[r²SCAN] ordered In0.5Al0.5P0.5As0.5 [P3m1], Zn(Al) (site 1 of 3), 1/9 substitution: unit-cell parameter a = 4.068 angstrom, lattice parameter c = 20.25 angstrom, average bond length at the dopant site (4 nearest neighbors) = 2.461 angstrom, atomic volume change ΔΩ/Ω_0 = -0.302 %
[r²SCAN] hexagonal tungsten trioxide [P6/mmm]: unit-cell parameter a = 7.381 angstrom, lattice parameter c = 3.797 angstrom [lab value: a = 7.298, c = 3.899 Å (powder, diffraction)]
[PBE] HfSnGe2O8 [I-4]: unit-cell parameter a = 4.866 angstrom, lattice parameter c = 10.79 angstrom
[PBE+D3(BJ)] Ti3SnS8 [P-3m1]: unit-cell parameter a = 6.939 angstrom, lattice parameter c = 5.557 angstrom
[r²SCAN] K2PdC2 [P-3m1]: unit-cell parameter a = 5.113 angstrom, lattice parameter c = 5.260 angstrom [lab value: a = 5.076 Å (4 K, neutron powder diffraction)]
[PBE+D3(BJ)] Hf3S4Se2 [Cm], As(Se) (site 2 of 2), 1/6 substitution: unit-cell parameter a = 13.34 angstrom, unit-cell parameter b = 3.601 angstrom, lattice parameter c = 8.627 angstrom, average bond length at the dopant site (3 nearest neighbors) = 2.685 angstrom, atomic volume change ΔΩ/Ω_0 = -0.995 %
[PBEsol] Ge2TeSe [R3m], I substituting for Te (site 2 of 2), 1 in 8: unit-cell parameter a = 4.049 angstrom, lattice parameter c = 40.68 angstrom, average bond length at the dopant site (6 nearest neighbors) = 3.081 angstrom, atomic volume change ΔΩ/Ω_0 = 0.536 %
[PBE] ordered InAs0.5Sb0.5 [P3m1]: unit-cell parameter a = 4.526 angstrom, lattice parameter c = 7.448 angstrom
[r²SCAN+rVV10] GeBi2Te4 [R3m], As(Te) (next to 6 Bi), 6.25% As doping: unit-cell parameter a = 4.286 angstrom, lattice parameter c = 41.93 angstrom, average bond length at the dopant site (6 nearest neighbors) = 3.070 angstrom, atomic volume change ΔΩ/Ω_0 = -2.644 %
[PBE+D3(BJ)] ordered W0.25Mo0.75Te2 [Pm]: unit-cell parameter a = 6.315 angstrom, unit-cell parameter b = 3.477 angstrom, lattice parameter c = 13.34 angstrom, density = 8.481 g/cm³, average nearest-neighbor distance = 2.734 angstrom, β angle of the conventional unit cell = 94.05 °
[PBEsol] In2AlAs2Sb [P3m1]: unit-cell parameter a = 4.310 angstrom, lattice parameter c = 10.59 angstrom
[PBE] MgCdZnO3 [P3m1]: unit-cell parameter a = 3.138 angstrom, lattice parameter c = 7.793 angstrom
[PBEsol] Cd2AsI [R3m]: unit-cell parameter a = 4.469 angstrom, lattice parameter c = 22.54 angstrom
[PBE] Al5PAs4 [P1]: unit-cell parameter a = 4.023 angstrom, unit-cell parameter b = 4.024 angstrom, lattice parameter c = 16.59 angstrom
[rev-vdW-DF2] ZrTaTe4 [P-3m1], Cr substituting for Ta, 1 in 4: unit-cell parameter a = 3.812 angstrom, lattice parameter c = 13.36 angstrom, average bond length at the dopant site (6 nearest neighbors) = 2.750 angstrom, atomic volume change ΔΩ/Ω_0 = -0.013 %
[PBEsol] K2TaNbO6 [Pm]: unit-cell parameter a = 4.003 angstrom, unit-cell parameter b = 3.976 angstrom, lattice parameter c = 8.000 angstrom